{"compound": "SmAlO3", "space_group": "Pnma", "method": "hybrid DFT (HSE06)", "density [g/cm3]": 7.18, "ΔE vs. competing phases [meV per atom]": -21, "measured": "density = 7.161 g/cm³ (perovskite, from unit-cell volume)"}
{"compound": "tetragonal ZnGa2GeN4", "space_group": "I-42m", "system": "(110) slab, against: GaN", "method": "r²SCAN+rVV10", "ionisation energy I at the semilocal level [eV]": 6.18, "semi-local DFT electron affinity (EA) [eV]": 4.09}
{"compound": "triclinic KTi5Te10", "space_group": "P-1", "method": "r²SCAN+rVV10", "computed band gap [eV]": 0.00}
{"compound": "orthorhombic Gd11ScAl20O48", "space_group": "F222", "system": "(001) slab", "method": "DFT (r2SCAN)", "remark": "may be polar", "specific surface energy [J/m2]": 2.06}
{"compound": "tetragonal La2ScSi2", "space_group": "P4/mbm", "method": "DFT (r2SCAN)", "formation energy from the elements [eV per atom]": -0.75}
{"compound": "Cr5O12", "space_group": "Pbcn", "method": "r²SCAN+U", "modulus of elasticity in shear [GPa]": 51, "E-modulus [GPa]": 122}
{"compound": "BaIn2P2", "space_group": "P63/mmc", "method": "r²SCAN+rVV10", "atomic volume [Å^3/atom]": 27.7, "measured": "BaIn2P2 (P21/m): volume = 26.92 Å³/atom (90 K, diffraction)"}
{"compound": "rhombohedral CaWF6", "space_group": "R-3m", "method": "hybrid DFT (HSE06)", "computed band gap [eV]": 1.90}
{"compound": "Mn2FeGe3", "space_group": "Cmmm", "system": "(001) surface", "method": "RPBE", "RPBE ΔE_ads(*N) [eV]": -0.56}
{"compound": "Li6UPd12", "space_group": "R-3", "method": "DFT (r2SCAN)", "computed band gap [eV]": 0.00}
{"compound": "monoclinic Pb2As2S5", "space_group": "P21", "method": "r²SCAN+rVV10", "flatness of the minimum-surface-energy crystal shape": 1.039}
{"compound": "monoclinic Mg2HgSe3", "space_group": "Cc", "system": "antimony at the selenium position", "method": "the study of a defect (r²SCAN+rVV10, along one configuration coordinate)", "defect luminescence FWHM at 300 K [eV]": 0.36, "Huang-Rhys factor of the defect": 16.6}